Calculated properties

When monoclinic AgAs2AuO4 (Pm) is calculated with hybrid DFT (HSE06), the electron band mass is 0.68 m₀.

When tetragonal CaIrN (P4_2/mmc) is calculated with DFT (PBEsol), the bulk elastic modulus is 115 GPa.

We ran DFT (PBEsol) on orthorhombic PtSi (Pnma) (+1.5% biaxial strain in the (100) plane) (remark: without LO-TO splitting) and found that its highest phonon wavenumber at q = 0 (without LO–TO splitting) is 401 cm-1.

We ran HISS on tetragonal Au4CuSi (P4/mmm) and found that its mean density of states in a window of roughly ±0.2 eV centred on E_F is 0.263 states/eV per atom.

We ran PET-OMat-S (machine-learned potential) on Heusler Fe2MnSi (ε_[001] = +0.75%, uniaxial) and found that its average volume per atom is 11 Å3/atom. Experimentally, unstrained Fe2MnSi (Fm-3m) has a volume of 10.92 Å³/atom (diffraction).

When tetragonal AuCaGe2Li (I-4m2) is calculated with hybrid DFT (HSE06), the calculated bandgap is 0.0 eV.

When cubic AuBa2O6Y (Fm-3m) is calculated with HLE16 (remark: doubtful), the electron band mass is 0.44 m₀.

When tetragonal AgCu2PSe4 (I-42m) is calculated with DFT (r2SCAN) (remark: without LO-TO splitting), the highest phonon wavenumber at q = 0 (without LO–TO splitting) is 364 cm-1.

When trigonal Ca2CdO3 (P-3m1) is calculated with DFT (r2SCAN), the bulk elastic modulus is 126 GPa.

We ran DFT (PBEsol) on rhombohedral CsLi2Sb (R-3m) and found that its bulk elastic modulus is 17 GPa.

When rhombohedral Cu2Ni3Sn2 (R-3m) is calculated with MACE-MPA-0 (machine-learned potential), the average volume per atom is 14 Å3/atom.

When rhombohedral C3SiSn (R-3m) is calculated with DFT-LDA, the calculated bandgap is 0.0 eV.

We ran DFT (r2SCAN) on cubic Cs2PtF6 (cesium hexafluoroplatinate(IV)) (Fm-3m) and found that its average volume per atom is 20 Å3/atom.

When HfPtNiZn (F-43m) is calculated with DFT (r2SCAN), the ΔH_f is -0.7 eV per atom.

We ran DFT (PBEsol) on tetragonal BePbSb2 (I-42d) (under biaxial strain of +2% in the (100) plane) and found that its lowest zone-center optical phonon frequency (negative if imaginary) is 41.30 cm-1.

When rhombohedral AlSe (aluminum monoselenide) (R-3m) is calculated with r²SCAN+D3(BJ), the total-energy difference E − E_R3m is 5.44 meV per atom.

We ran DFT-LDA on cubic V4WZr (F-43m) (pressurized to 3 GPa) and found that its mean density of states in a window of roughly ±0.2 eV centred on E_F is 1.358 states/eV per atom.

We ran DFT (PBEsol) on Nb6IrAl (Pm-3) (remark: without LO-TO splitting) and found that its highest phonon wavenumber at q = 0 (without LO–TO splitting) is 306 cm-1.

We ran DFT (r2SCAN) on monoclinic ordered Mo0.5W0.5GeSi (C2/m) and found that its mass per unit volume is 9.377 g/cm³, its mean nearest-neighbour (NN) spacing is 2.624 angstrom, its unit-cell parameter a is 8.637 angstrom, its lattice parameter b is 3.263 angstrom, its c-axis lattice parameter is 6.534 angstrom and its angle between the a and c axes of the conventional cell is 112.2 degrees.

When orthorhombic BrIOSr2 (Ima2) (under biaxial strain of -0.75% in the (100) plane) is calculated with MACE-MPA-0 (machine-learned potential), the energy difference ΔE with respect to the unstrained lattice is 0.564 meV per atom and the mean in-plane stress σ_∥ (positive = tensile) is -0.393 GPa.

When monoclinic CoFe8Ni3 (C2/m) is calculated with MEAM (force field), the average volume per atom is 12 Å3/atom.

When tetragonal Ni2Ti3W (P4/mmm) is calculated with PBEsol+SOC, the mean density of states in a window of roughly ±0.2 eV centred on E_F is 1.202 states/eV per atom.

When cubic AuBiSn (F-43m) is calculated with DFT (PBEsol), the lowest zone-center optical phonon frequency (negative if imaginary) is 88.14 cm-1.

When ZrWN (P31m) (on the lattice of TiWN) is calculated with DFT (r2SCAN), the phonon resistivity ρ_ph perpendicular to c at room temperature is 28.45 μΩ·cm, the phonon-induced electrical resistivity in the c direction at room temperature is 17.75 μΩ·cm, the total EPC strength λ is 0.336 and the mean free path of electrons at room temperature is 7.297 nm.